{"compound": "SnGe", "space_group": "P6_3mc", "method": "GFN1-xTB (tight binding)", "ΔE (vs. I-4m2 phase) [meV/atom]": 153.6}
{"compound": "NaCrN2", "space_group": "I-42d", "system": "(001)-plane biaxial strain: +1.6%", "method": "PBE", "strain component in the direction normal to (001) [%]": -1.842}
{"compound": "HZO (HfZrO4)", "space_group": "P-4m2", "method": "r²SCAN0", "theoretical smallest valence-to-conduction band gap at the same k-point [eV]": 7.147}
{"compound": "Cu3PAs", "space_group": "P-6m2", "system": "at 8 GPa", "method": "PBEsol", "D(E) averaged from about 0.2 eV below to about 0.2 eV above EF [states/eV per atom]": 0.705}
{"compound": "SrPbRu2O6", "space_group": "I-42m", "method": "MACE-MPA-0 (machine-learned potential)", "lowest Γ-point phonon frequency excluding acoustic modes (imaginary reported as negative) [cm^-1]": -86.53}
{"compound": "Co3PtSi8", "space_group": "C2/m", "system": "lattice parameters set to Co3NiSi8 values", "method": "PBEsol", "⟨dNN⟩ [Å]": 2.259, "average distance from the Pt site to its 8 nearest neighbors [Å]": 2.419}
{"compound": "HfNbC2", "space_group": "Pmmm", "method": "PET-OMat-S (machine-learned potential)", "energy relative to the Pmmn ordering [meV/atom]": 8.022}
{"compound": "SrZrGe2Si2", "space_group": "Imm2", "method": "PBE", "remark": "doubtful", "c-axis lattice parameter [Å]": 17.26}
{"compound": "PtReSe4", "space_group": "P3m1", "system": "under 0.5 GPa pressure", "method": "rev-vdW-DF2", "net magnetic moment μ [μ_B/atom]": 0.15}
{"compound": "Ba2AlNbO6", "space_group": "P4/mmm", "method": "PBEsol", "heat of formation [eV atom⁻¹]": -3.00}
{"compound": "Mn3CuAu2Sn2", "space_group": "Amm2", "system": "-1% uniaxial strain along [100]", "method": "PET-OMat-S (machine-learned potential)", "volume [Å³/atom]": 17.0}
{"compound": "Ti3Co3Ge2Si", "space_group": "P-62m", "method": "LDA", "remark": "doubtful: it includes the strain energy of another functional's geometry", "heat of formation [eV atom⁻¹]": -0.78}
{"compound": "SiSn", "space_group": "P3m1", "method": "PBE", "lowest Γ-point phonon frequency excluding acoustic modes (imaginary reported as negative) [cm^-1]": 47.41}
{"compound": "In2PSb", "space_group": "R3m", "method": "r²SCAN", "unit cell dimension a [Å]": 4.402, "c-axis lattice parameter [Å]": 21.68, "calculated density [g/cm3]": 5.235, "⟨dNN⟩ [Å]": 2.632, "minimum first-shell distance around P [Å]": 2.557, "longest P–neighbour distance in the first coordination sphere [Å]": 2.650}
{"compound": "cubic perovskite calcium titanate", "method": "r²SCAN", "volume [Å³/atom]": 11.5, "expt.": "CaTiO3 (Pnma): volume = 11.18 Å³/atom (diffraction)"}
{"compound": "La2GaAlO6", "space_group": "P4/mmm", "method": "PBEsol", "CBM effective mass [m_e]": 0.53}
{"compound": "Pt3B", "space_group": "Pnma", "method": "r²SCAN", "heat of formation [eV atom⁻¹]": -0.18}
{"compound": "Sc2Ga2Al3N7", "space_group": "Cm", "system": "(001)-plane biaxial strain: -3.6%", "method": "PBEsol", "total energy per atom referenced to zero strain [meV/atom]": 41.01, "average in-plane stress (tensile positive) [GPa]": -20.23}
{"compound": "barium hafnium sulfide (BaHfS3)", "space_group": "P4mm", "method": "optB88-vdW", "theoretical energy gap [eV]": 0.72}
{"compound": "NbSiC2", "space_group": "P6_3mc", "system": "under 8 GPa pressure", "method": "PBE", "(V − V0)/V0 [%]": -3.825}
{"compound": "Ga4PAs3", "space_group": "Amm2", "system": "(001)-plane biaxial strain: +1.5%", "method": "r²SCAN+rVV10", "theoretical smallest valence-to-conduction band gap at the same k-point [eV]": 1.059, "expt.": "Ga4PAs3 (alloy, F-43m): band gap = 1.72 eV (film, photoluminescence)"}
{"compound": "AuAlCl4", "space_group": "C2/m", "method": "PBE+D3(BJ)", "theoretical smallest valence-to-conduction band gap at the same k-point [eV]": 1.852}
{"compound": "Br2Cl3F3", "space_group": "Cm", "method": "HSE06@PBE", "theoretical energy gap [eV]": 3.10}
{"compound": "SnSSe", "system": "sheet", "method": "r²SCAN", "theoretical smallest valence-to-conduction band gap at the same k-point [eV]": 1.471}
{"compound": "LiSbO2", "space_group": "P3m1", "method": "PBE+D3(BJ)", "unit cell dimension a [Å]": 3.841, "c-axis lattice parameter [Å]": 4.681, "calculated density [g/cm3]": 4.461, "⟨dNN⟩ [Å]": 2.096}
{"compound": "Ge4S2SeTe", "space_group": "Pm", "system": "-1% uniaxial strain along [100]", "method": "rev-vdW-DF2", "total energy per atom referenced to zero strain [meV/atom]": 0.217, "uniaxial stress (tension positive) [GPa]": -0.224}
{"compound": "L21 MnCo2Si", "method": "LDA", "bulk modulus B [GPa]": 262}
{"compound": "hexagonal diamond silicon", "method": "PBE", "theoretical energy gap [eV]": 0.45, "expt.": "band gap = 1.2 eV (4-layer polytype, optical transmission)"}
{"compound": "Cd7S5Se2", "space_group": "R3m", "method": "PET-MAD-S 1.6+D3(BJ) (machine-learned potential)", "stiffness matrix element C44 [GPa]": 12.36}
{"compound": "thortveitite-type scandium disilicate", "system": "(001)-plane biaxial strain: +1%", "method": "PBEsol", "theoretical energy gap [eV]": 4.18}
{"compound": "YSc2In2N5", "space_group": "R3m", "system": "under uniaxial strain of -0.75% in the [11-20] direction", "method": "PBEsol", "c-axis lattice parameter [Å]": 39.48, "calculated density [g/cm3]": 6.459, "⟨dNN⟩ [Å]": 2.281, "minimum first-shell distance around Sc [Å]": 2.243, "longest Sc–neighbour distance in the first coordination sphere [Å]": 2.311, "average Poisson strain [%]": 0.184}
{"compound": "Cs2Sn2Cl3I3", "space_group": "Pmmm", "method": "PBE", "CBM effective mass [m_e]": 0.09}